Calculations on Sr5BaSSe3Te2 in Cm with WC yield a computed bandgap energy of 1.7 eV. Calculations on AgCsAsCl6 in C2 with r²SCAN+SOC yield a cell volume per atom of 34 Å3/atom. Calculations on YRhAuAg in Pmmm with DFT-r2SCAN yield a heat of formation of -0.6 eV atom⁻¹. With DFT-r2SCAN, we obtain for Mo2WTaAs4 in Amm2 a resistivity ρ at 300 K of 25 μΩ-cm. With DFT-r2SCAN, we obtain for BiBaSbO6 in P312 a Tr(κL)/3 at room temperature of 4.937 W/(m K), a κ_lat ⊥ c at room temperature of 5.828 W/(m K), a c-axis κ_lat at room temperature of 3.156 W/(m K) and an isotropic average of the lattice thermal conductivity tensor at room temperature in the absence of isotopic disorder of 4.953 W/(m K). Calculations on GaRhTi in P63/mmc with DFT-HSE06 yield a cell volume per atom of 14 Å3/atom. With DFT-r2SCAN, we obtain for Ag2Na4PSb in Amm2 (remark: doubtful) a conduction-band effective mass of 0.31 m_e. Calculations on Al2Zn2CaBa in P-3m1 with PET-OMAD-S (machine-learned potential) yield a heat of formation of -0.2 eV atom⁻¹. Calculations on AlInSb2 in R3m (+1.6% uniaxial deformation along [11-20], cell otherwise fixed) with DFT-r2SCAN yield a lowest q = 0 optical phonon frequency ν_opt (minus sign if imaginary) of 31.44 cm^-1. Calculations on Zn2Ca2Ba in Cmmm with HISS yield a lowest q = 0 optical phonon frequency ν_opt (minus sign if imaginary) of 54.36 cm^-1. With DFT (LDA), we obtain for Au3Cd2Si in R-3m a lowest q = 0 optical phonon frequency ν_opt (minus sign if imaginary) of -56.96 cm^-1. With optB86b-vdW, we obtain for AlIn4AgSe8 in P-42m a heat of formation of -0.5 eV atom⁻¹. With rVV10, we obtain for titanium(IV) selenide in P63mc ((0001) biaxial strain, ε = +0.8%) a cell volume per atom of 23 Å3/atom. In the lab, unstrained TiSe2 (P-3m1) shows a volume of 21.80 Å³/atom (diffraction). Calculations on Ir3V in Pm-3m (pressure: 3 GPa) with DFT (LDA) yield a computed bandgap energy of 0.0 eV. With HSE12, we obtain for Pt4Rh3Ru in P4/mmm a computed bandgap energy of 0.0 eV. With DFT-PBEsol, we obtain for KGaGeS4 in I-4 a cell volume per atom of 25 Å3/atom.